Task: estimate the r2SCAN result for FrNa$_2$AsS$_4$ in I-42m (+0.75% (100) biaxial strain) (remark: without LO-TO splitting).
Answer: highest phonon wavenumber at q = 0 (without LO–TO splitting) 401 cm⁻¹

Task: estimate the HISS result for CaYIr$_4$ in F-43m (+3% (001) biaxial strain).
Answer: average volume per atom 18.0 Å3/atom

Q: What does OFR2 give for La$_2$Ag$_3$NiAl$_2$ in P3m1 (cell parameters taken from La$_2$Pd$_3$NiAl$_2$)?
A: The electronic density of states near the Fermi level (within about 0.2 eV) is 0.806 states/eV per atom.

Q: What does LDA give for LaPtIn3 in I4mm (+2% biaxial strain in the (001) plane)?
A: The electronic density of states near the Fermi level (within about 0.2 eV) is 0.501 states/eV per atom.

Q: What does PET-OMAD-S (machine-learned potential) give for Ir4Pd2In5Ga in I4/mmm?
A: The shear modulus (VRH average) is 56.40 GPa, the VRH Young's modulus is 152.1 GPa, the frequency of the highest optical mode at Γ in the computed cell is 212.3 cm⁻¹, the mixing energy relative to Ir$_2$PdGa$_3$ and Ir$_2$PdIn$_3$ in the P4/mmm structure is 7.027 meV atom⁻¹, the Poisson's ratio (Voigt–Reuss–Hill average) is 0.348 and the longitudinal sound speed in the polycrystalline material is 4.192 km/s.

Task: estimate the PET-MAD-S 1.6 (machine-learned potential) result for AgIn$_2$PSe$_2$ in I-4m2 (-0.5% (001) biaxial strain).
Answer: elastic strain energy 0.234 meV atom⁻¹ and average in-plane normal stress (+ tensile, − compressive) -0.280 GPa

Task: estimate the vdW-DF2 result for Ti$_2$Ge in P4/nmm.
Answer: electronic density of states near the Fermi level (within about 0.2 eV) 1.013 states/eV per atom

Task: estimate the HSE06 result for YHf$_2$B$_6$ in P6/mmm (remark: doubtful: it includes the strain energy of another functional's geometry).
Answer: E$_{form}$ -0.94 eV per atom

Task: estimate the LDA result for SrAgZnGa in R3m.
Answer: electronic density of states near the Fermi level (within about 0.2 eV) 0.491 states/eV per atom and mean Fermi speed 5.754 10⁵ m/s

Q: What does r2SCAN give for Ti2MoZr6N3 in C2/m?
A: The electronic density of states near the Fermi level (within about 0.4 eV) is 0.707 states/eV per atom, the frequency of the highest optical mode at Γ in the computed cell is 687.4 cm⁻¹ and the mixing energy relative to MoZr$_2$N and TiZr$_2$N in the Immm structure is -12.29 meV atom⁻¹.

Task: estimate the HSE06 result for Ga$_4$AlP$_3$NSb in Cm.
Answer: average volume per atom 19.6 Å3/atom

Task: estimate the r2SCAN result for delafossite LaCuO$_2$ in R-3m (ε_[11-20] = +2%, uniaxial) (remark: without LO-TO splitting).
Answer: highest phonon wavenumber at q = 0 (without LO–TO splitting) 651 cm⁻¹
Experiment gives unstrained LaCuO2 (3-layer polytype, R-3m) a highest zone-centre phonon of 652 cm⁻¹ (powder, Raman).